Compound & Symmetry & Case & expt. & Theory & Remark & Result \\
\hline
SrNa2SiTe4 & I222 & - & - & DFT (PBEsol) & without LO-TO splitting & highest optical phonon frequency at Γ 343 1/cm \\
CuInI$_{4}$ & C2/m, #12 & at a pressure of 8 GPa & - & HSE06 hybrid DFT & - & calculated E$_{g}$^dir 0.477 eV \\
iron(III) arsenate & C2, #5 & lattice parameters set to FePO$_{4}$ values & - & DFT (PBEsol) & - & calculated E$_{g}$ 1.32 eV \\
RuCo$_{5}$ & P$\bar{6}$2m, #189 & - & - & HSE06 hybrid DFT & - & total magnetic moment per atom 1.80 μB per atom \\
SnSeO & P3$_{1}$, #144 & +1% biaxial strain parallel to (0001), zero out-of-plane strain & - & HSE06 hybrid DFT & - & calculated E$_{g}$ 2.05 eV \\
ordered VMo$_{0.5}$W$_{0.5}$S$_{4}$ & Pmm2, #25 & lattice parameters set to Ta$_{2}$MoWS$_{8}$ values & - & HSE06+D3(BJ) & - & calculated E$_{g}$ 0.00 eV \\
Hf$_{2}$N$_{2}$Se & P6$_{3}$/mmc, #194 & +1.6% biaxial strain parallel to (0001), zero out-of-plane strain & - & r2SCAN meta-GGA & - & harmonic mean of the directional hole effective masses 0.423 m_0; elastic strain energy 9.693 meV atom⁻¹; average in-plane stress (tensile positive) 6.487 GPa \\
Ag$_{2}$CdSiSe$_{2}$Te$_{2}$ & Pm, #6 & - & - & r2SCAN meta-GGA & - & energy difference ΔE with respect to the Fmm2 ordered configuration -1.905 meV atom⁻¹ \\
ordered Hf$_{0.5}$Ti$_{0.5}$NiSi & R3m, #160 & - & - & DFT-LDA & - & harmonic mean of the directional hole effective masses 0.945 m_0 \\
CdHg3Te4 & Pmn21 & -2.25% biaxial strain in the (001) plane, other dimensions held & - & HSE06 hybrid DFT & - & calculated E$_{g}$ 0.41 eV \\
C2H10N2Se5 & P21212 & - & - & rVV10 & - & conduction-band effective mass 1.35 m_0 \\
B2 TaRu & Pm-3m & at 1.5 GPa & TaRu (L1_0, P4/mmm) at ambient pressure: density 14.83 g/cm³; TaRu (Pm-3m) at ambient pressure: a = 3.187 Å (diffraction) & r2SCAN meta-GGA & - & lattice parameter a 3.153 Å; ρ 14.94 g/cc; ⟨d$_{NN}$⟩ 2.731 Å; d$_{min}$(Ta–first shell) 2.731 Å; largest Ta–ligand distance in the first coordination shell 2.731 Å; relative volume change -0.550 % \\
Lu$_{3}$O & R$\bar{3}$c, #167 & - & - & MACE-MPA-0 (machine-learned potential) & - & atomic volume 21.1 Å^3/atom \\
TaCu$_{3}$ & P$\bar{6}$m2, #187 & - & - & HSE06 hybrid DFT & - & elastic stiffness c13 88.14 GPa; elastic stiffness c33 210.3 GPa; elastic stiffness c44 43.97 GPa; polycrystalline Poisson's ratio ν (Hill average) 0.361; isotropic aggregate V$_{P}$ 4.114 km/s; transverse elastic wave velocity in the polycrystal 1.921 km/s \\
Sc2In3YN6 & P3m1 & - & - & GW (G0W0 from r2SCAN) & - & calculated E$_{g}$ 2.31 eV \\
wolframite-type nickel(II) molybdate & - & 120° spiral spin structure & - & DFT-LDA & - & total magnetic moment per atom 0.00 μB per atom \\
C$_{26}$H$_{26}$S$_{2}$ & P$\bar{1}$, #2 & - & - & mTASK & doubtful & conduction-band effective mass 4.11 m_0 \\
PdCoAu6 & I4/mmm & - & - & PET-OMat-S (machine-learned potential) & - & E$_{form}$ 0.05 eV per atom \\
ordered Cd$_{0.5}$Zn$_{0.5}$Se$_{0.25}$Te$_{0.75}$ & P3m1, #156 & - & - & DFT (PBEsol) & - & atomic volume 29.3 Å^3/atom \\
Ta$_{7}$Mo & I4/mmm, #139 & +1.5% biaxial strain parallel to (001), zero out-of-plane strain & - & PET-OMat-S (machine-learned potential) & - & elastic strain energy 9.892 meV atom⁻¹; average in-plane stress (tensile positive) 5.722 GPa \\
Sm$_{4}$SbSe$_{3}$ & I4/mmm, #139 & - & - & HSE06 hybrid DFT & doubtful: the cells may be in different spin or electronic states, so their differences needn't come from the stated change & total magnetic moment per atom 2.86 μB per atom \\
TmCr$_{2}$Mn$_{2}$Fe$_{8}$ & Immm, #71 & - & - & DFT (PBE) & - & E$_{form}$ 0.02 eV per atom \\
ordered Sn$_{0.5}$Ge$_{0.5}$Se & R$\bar{3}$m, #166 & uniaxially strained by +2% along [11$\bar{2}$0] & - & r2SCAN meta-GGA & - & elastic strain energy 2.171 meV atom⁻¹; uniaxial normal stress (compression negative) 1.472 GPa \\
LiAgC$_{2}$ & P$\bar{6}$m2, #187 & +3% (0001) biaxial strain & - & DFT (PBEsol) & - & conduction-band effective mass 0.32 m_0 \\